Calculated properties

r2SCAN meta-GGA gives tetragonal In₂Au (I4/mcm, No. 140) a calculated energy gap of 0.00 eV. In the lab, In2Au (Fm-3m) shows a band gap of 0 eV (a metal, no gap).
SCAN+rVV10 predicts that hexagonal Ga₄MgBa (P6/mmm, No. 191) has an average volume per atom of 22.4 A^3/atom.
N12 predicts that orthorhombic Ga₃Co₄Mn (Pmmm, No. 47) ((100) biaxial strain, ε = +0.8%) has a density of states N(E) averaged over approximately EF ± 0.2 eV of 0.542 states/eV per atom, a spin polarization near EF of 39.40 % and a highest spin moment of any atom of 2.925 Bohr magnetons.
r2SCAN meta-GGA gives tetragonal MnMoAs (P4/nmm, No. 129) (+1.5% [100] uniaxial strain) a calculated energy gap of 0.00 eV.
PET-MAD-S 1.6 (machine-learned potential) predicts that rhombohedral AlBP₂ (R3m, No. 160) has an average volume per atom of 15.9 A^3/atom.
vdW-DF2 predicts that beta-dialuminium titanium pentaoxide (Cmcm, No. 63) has a reciprocal of the direction-averaged inverse hole effective mass of 1.087 mₑ.
B3LYP gives orthorhombic Hg₂CdS₂Se (Cmc2₁, No. 36) a calculated min. direct gap of 1.097 eV.
HSE06 hybrid DFT gives rhombohedral ZrBaN₂ (R3̄m, No. 166) (remark: without LO-TO splitting) a highest-frequency Γ mode without LO–TO splitting of 592 cm^-1.
GGA-PBEsol gives rhombohedral Mn₆Si₃Ge (R3m, No. 160) (P = 3 GPa) a lattice parameter along the a axis of 4.889 Å, a c lattice constant of 17.77 Å, a ρ_calc of 6.588 g/cm^3, an average nearest-neighbor distance of 2.410 Å, a shortest Si–neighbor distance in the first coordination shell of 2.395 Å and a distance from silicon to the furthest atom in its first coordination sphere of 2.458 Å.
AM05 gives tetragonal Cu₂Y₂Cd (P4/mbm, No. 127) a density of states N(E) averaged over approximately EF ± 0.2 eV of 0.903 states/eV per atom.
WC predicts that monoclinic SnSeTe (C2/m, No. 12) ((100) biaxial strain, ε = +1%) has a calculated energy gap of 0.00 eV.
GGA-PBEsol gives monoclinic Ge₅Si₇C₄ (Pm, No. 6) (ε = +2% along [001], all other strain components zero) a calculated energy gap of 0.00 eV.